DFT results

trigonal Bi$_{2}$Sn$_{4}$Pt$_{2}$Ir$_{3}$ [P-3m1, #164] / r2SCAN / volume: 21.7 Å³ per atom
hexagonal DyCsO$_{2}$ (0001) surface [P6$_{3}$/mmc, #194] / r2SCAN (remark: 4f levels left out) / semilocal ionisation energy: 1.97 eV / semilocal electron affinity: -1.34 eV
tetragonal IrHf$_{2}$N$_{2}$ [I4/mmm, #139] / r2SCAN / density: 15.59 g/cm³ / energy above competing phases: 43 meV/atom / cohesive energy: 7.50 eV/atom / states at Fermi level: 0.28 per eV per atom
cubic Bi$_{12}$TlO$_{20}$ [I23, #197] / PBEsol / density: 9.61 g/cm³ / energy above competing phases: 35 meV/atom / states at Fermi level: 0.34 per eV per atom
Ni3SnBi2 [P63/mmc] / r2SCAN / density: 9.65 g/cm³ / energy above competing phases: 79 meV/atom / cohesive energy: 3.64 eV/atom / states at Fermi level: 0.45 per eV per atom
monoclinic ZnV$_{4}$Si$_{7}$ [C2/c, #15] / r2SCAN / formation energy: -0.37 eV per atom
orthorhombic FeHfAs [Pnma, #62] / r2SCAN / shear modulus: 77 GPa / Young's modulus: 196 GPa
Ba2MgTe3 [Pnma] / HSE06 / magnetic moment: 0.00 μB per atom
rhombohedral YTlS$_{2}$ [R-3m, #166] / r2SCAN+rVV10 / magnetic moment: 0.00 μB per atom
trigonal IrCa$_{36}$N$_{11}$Te$_{18}$ [P321, #150] / HSEsol / magnetic moment: 0.00 μB per atom
rhombohedral Bi$_{10}$Se$_{3}$ [R-3m, #166] / r2SCAN+rVV10 / density: 8.94 g/cm³ / energy above competing phases: 14 meV/atom / cohesive energy: 2.74 eV/atom / states at Fermi level: 0.10 per eV per atom
Ta4Se9 [R3m] / r2SCAN+rVV10 (remark: the magnetic order is undecided) / largest atomic moment: 0.12 μB / magnetisation: 0.02 T / size of the spin polarisation at Fermi level: 36 %
tetragonal Pt$_{6}$IrNbB [P4/mcc, #124] / r2SCAN+rVV10 / magnetic moment: 0.00 μB per atom
orthorhombic Cd$_{2}$CuTlS$_{4}$ [Pmn2$_{1}$, #31] / r2SCAN+rVV10 / density: 5.50 g/cm³ / energy above competing phases: 20 meV/atom / cohesive energy: 3.21 eV/atom
PbCu2O4 [I41/a] / HSE06 / computed band gap: 0.00 eV
triclinic W$_{3}$TaTi$_{22}$Sc$_{7}$N$_{33}$ [P1, #1] / r2SCAN / volume: 10.1 Å³ per atom
tetragonal CaMgC$_{2}$O$_{6}$ [P-4n2, #118] / an estimate of Ce³⁺'s light (PBEsol ΔSCF and a learned potential's force constants) / estimated Stokes shift of Ce³⁺: 0.17 eV / estimated width of each of Ce³⁺'s two emission bands at 300 K: 184 meV
tetragonal In$_{6}$Zn$_{3}$P$_{8}$ (100) surface [I-4m2, #119] / r2SCAN+rVV10 / surface energy: 0.76 J/m²
trigonal Ni$_{2}$Co$_{9}$Si$_{26}$ [P-3m1, #164] / r2SCAN / volume: 13.2 Å³ per atom
triclinic Sn$_{2}$(AsO$_{4}$)(PO$_{4}$)(OH)$_{2}$·2H$_{2}$O [P1, #1] / r2SCAN / bulk modulus: 42 GPa
AlAsO4 [P2/c] / G0W0 with spin-orbit coupling / computed band gap: 5.78 eV
Mn2SnO6 [P-31m], start: r²SCAN / DFT (r2SCAN) / band gap of the r2SCAN run from which G0W0 starts: 1.75 eV
tetragonal ZrUC$_{2}$ [P4/mmm, #123] / r2SCAN / largest atomic moment: 0.71 μB / magnetisation: 0.00 T / size of the spin polarisation at Fermi level: 0.00 % / lead of parallel spins over the best other order: -25.3 meV per magnetic atom
orthorhombic Al$_{6}$Ti$_{3}$Ge [Cmmm, #65] / PBEsol / mean energy of a set of vacancies: 1.63 eV
monoclinic V$_{2}$Mg$_{2}$O$_{7}$ (021) surface [C2/m, #12] / r2SCAN (remark: perhaps lowered by a distortion) / surface energy: 0.68 J/m²
tetragonal Nb$_{4}$O$_{9}$ [P4/m, #83] / HSE06 / computed band gap: 1.11 eV
tetragonal Hf$_{5}$Ba$_{3}$O$_{13}$ (001) surface [I-4m2, #119] / r2SCAN / surface energy: 1.21 J/m²
HfZrC [P3m1], (01-12) surface / r2SCAN / surface energy: 1.88 J/m²
tetragonal SnLa$_{2}$O$_{2}$Cl [P4/nmm, #129] / r2SCAN+rVV10 / mean surface energy of the equilibrium shape: 0.64 J/m² / share of the equilibrium shape on its main form of face: 45 % / flatness of the equilibrium shape: 2.31 / elongation of the equilibrium shape: 1 / sphericity of the equilibrium shape: 0.82 / formation energy of a 5 nm particle: -2.868 eV per atom
hexagonal Os$_{3}$WB$_{6}$ [P-6m2, #187] / r2SCAN / magnetic moment: 0.00 μB per atom
HfSn3O8 [Pmmm], gap: HSE06, wavelength: 589, thickness: 500 / r2SCAN with independent particles and HSE06's gap, at 589 nm / refractive index at 589 nm, if that lies below the direct gap: 2.00 / birefringence at 589 nm, if that lies below the direct gap: 0.088
monoclinic Re$_{2}$Ag$_{6}$O$_{8}$TeSe [P2$_{1}$, #4] / r2SCAN / depth of the self-trapped electron's level: 0.88 eV / electron self-trapping energy: 0.14 eV